Computed values

At the TASK level, HgCd₂Be₂Te₅ (R3m) shows a CBM effective mass of 0.16 m0.
At the r²SCAN+SOC level, CuPdPO (P4/nmm) shows a V/N of 15.4 Å³/atom.
According to PET-OMAD-S (machine-learned potential), InAg (Pmma) has a V/N of 19.8 Å³/atom.
According to LDA, 1T-TiS2 (P-3m1) (-1% uniaxial strain along [11-20]) has a DOS near E_F (about ±0.2 eV) of 0.240 states/eV per atom, a ⟨v_F⟩ of 3.954 10⁵ m/s, a strain energy per atom of 0.883 meV per atom and a σ (uniaxial, tension positive) of -1.563 GPa.
According to MACE-MPA-0 (machine-learned potential), TaNiSi (F-43m) (+2% biaxial strain in the (001) plane) (remark: without LO-TO splitting) has a highest phonon wavenumber at q = 0 (without LO–TO splitting) of 311 cm-1.
At the OFR2 level, Sr₄SeS₃ (Pm3̄m) shows a CBM effective mass of 0.41 m0.
According to r²SCAN, Sc₃N₂ (P3̄m1) ((0001)-plane biaxial strain: +1.5%) has a lattice strain perpendicular to the (0001) planes of -0.545 %.
At the GFN1-xTB (tight binding) level, Ga₄NAs₃ (Pmm2) shows a softest optical mode frequency at q = 0 (negative if unstable) of 57.11 cm-1.
According to OFR2, TiVZn4 (P4/mmm) has a calculated band gap of 0.00 eV.
At the mBEEF level, RhTiAs (F4̄3m) shows a CBM effective mass of 0.60 m0.
At the SevenNet-l3i5 (machine-learned potential) level, NaAcPb2Se4 (I4/mmm) shows a heat of formation of -1.15 eV/atom.
According to LDA, MgZnO2 (R3m) (+1% biaxial strain in the (0001) plane) (remark: doubtful) has a hole conductivity effective mass (directional harmonic mean) of 0.719 m0.
At the TM level, beta-HgS (F-43m) shows a V/N of 26.0 Å³/atom. Experiment gives it a volume of 25.05 Å³/atom (diffraction).
According to HSE06, scheelite-type SrMoO4 (I41/a) has a calculated smallest valence-to-conduction band gap at the same k-point of 5.247 eV.
At the LDA level, 2H-tungsten disulfide (P6₃/mmc) (uniaxial strain ∥ [11̄00]: -3%) shows a strain energy per atom of 13.01 meV per atom and a σ (uniaxial, tension positive) of -8.156 GPa.
At the HSE06 level, Cu₂Ge (Fm3̄m) (remark: without LO-TO splitting) shows a highest phonon wavenumber at q = 0 (without LO–TO splitting) of 215 cm-1.
At the HSE06+D3(BJ) level, ZnSe₂C₂O₆F₆ (R3̄) shows a calculated band gap of 5.71 eV.
At the vdW-DF3-opt2 level, NaGaO₂ (sodium gallate) (R3̄m) ((0001)-plane biaxial strain: +3%) shows a strain energy per atom of 18.00 meV per atom and a mean in-plane stress σ_∥ (positive = tensile) of 9.159 GPa.
According to TASK, SnGa₂MgN₄ (I4̄2m) has a calculated band gap of 2.27 eV.
According to GAM, K4InI5 (I4/m) has a mean clamped-ion dielectric constant of 3.416, a n_avg (long-wavelength limit, mean over directions) of 1.848 and a birefringence (n_e − n_o) of 0.073.
At the LDA+U level, orthorhombic CuGeO3 (Pmma) (-0.5% uniaxial strain along [010]) (remark: not the ground state) shows a net spin moment of 0.20 μ_B/atom.
At the SG4 level, tetragonal iron disilicide ((001)-plane biaxial strain: -0.8%) (remark: without LO-TO splitting) shows a highest phonon wavenumber at q = 0 (without LO–TO splitting) of 555 cm-1.
According to rSCAN, VAu (P4/nmm) has a DOS near E_F (about ±0.2 eV) of 0.599 states/eV per atom, a ⟨v_F⟩ of 3.831 10⁵ m/s, a spin polarization ratio near the Fermi energy of 24.22 % and a largest local magnetic moment (spin contribution) of 0.894 Bohr magnetons.
According to LDA (VWN), GaAgNiSr (R3m) (fixed SrNiCuGa cell) has a DOS near E_F (about ±0.2 eV) of 0.528 states/eV per atom and a ⟨v_F⟩ of 5.898 10⁵ m/s.
At the r²SCAN level, Ca₃AlGa₂Si₂NbO₁₄ (C2) shows a V/N of 12.2 Å³/atom.
According to PBEsol, Hf₃Si₅ (P6̄2m) has a bulk elastic modulus of 137 GPa.
At the HSE06 level, GaFe₅ (C2/m) shows a heat of formation of -0.10 eV/atom.
According to PBEsol, Cs3K2AuSb2 (R-3m) (+2.4% biaxial strain in the (0001) plane, other dimensions held) has a strain energy per atom of 5.652 meV per atom and a mean in-plane stress σ_∥ (positive = tensile) of 0.894 GPa.
At the WC level, PdRuHf₂ (Fm3̄m) shows a calculated band gap of 0.00 eV.
According to HSE06, InNb₄C₂P (P6̄m2) has a heat of formation of -0.78 eV/atom.
According to SOGGA11, TlClBr2 (P1) (remark: doubtful) has a CBM effective mass of 0.66 m0.
According to MEAM (force field), Pt₄Mo (I4/m) ((001)-plane biaxial strain: +0.5%) has a strain energy per atom of 0.605 meV per atom and a mean in-plane stress σ_∥ (positive = tensile) of 1.275 GPa.